Simulation summary

| Formula | Space group | Case | Method | Ionization potential (IP) [eV] | measured |
|---|---|---|---|---|---|
| sphalerite ZnSe(110) surface | - | 16.2 Å thick film | r²SCAN | 6.00 | ionisation energy 6.82 eV ((110) face) |
| SnGe₂(112̄0) surface | P3m1, No. 156 | slab thickness 4.3 Å, H-passivated | GGA-PBE | 4.96 | - |